DFT results

r²SCAN+SOC predicts that InGaTe$_2$ (I222, orthorhombic) (-1% biaxial strain in the (010) plane) has a volume of 30.7 Å³/atom.
DFT-PBE gives Cu$_2$NiO$_3$ (P4$_2$/mmc, tetragonal) an elastic constant C33 of 351.5 GPa and an elastic constant C44 of 14.41 GPa.
DFT-PBE gives Ge$_3$Si$_5$C$_4$ (Pm, monoclinic) (-0.8% biaxial strain in the (100) plane) (remark: doubtful) an energy relative to the unstrained cell of 0.951 meV/atom.
optB88-vdW gives BaLaFe$_2$O$_6$ (Fm$\bar{3}$m, cubic) (no spin) a density of states within about 0.2 eV of the Fermi level of 1.526 states/eV per atom.
DFT (LDA) gives B2 HfCo (at 12 GPa) (remark: not the ground state) a mean Fermi velocity of 4.292 10⁵ m/s.
DFT-PBE gives Ni$_3$Zn (Pm$\bar{3}$m, cubic) (remark: doubtful) a mean Fermi velocity of 2.421 10⁵ m/s.
PBE+D3(BJ) predicts that ZrVS$_4$ (P$\bar{3}$m1, trigonal) has a density of 3.940 g/cm³, a mean distance to the nearest neighbour of 2.460 Å, a lattice constant a of 3.448 Å, a lattice constant c of 22.13 Å and a mean distance from the Zr site to its 6 nearest neighbours of 2.521 Å.
In the lab, MgZnO2 (alloy, P63mc) shows a band gap of 4.5 eV (film). GW (G0W0@PBE) gives MgZnO$_2$ (P$\bar{4}$m2, tetragonal) (at 4 GPa) a computed smallest direct gap of 3.901 eV.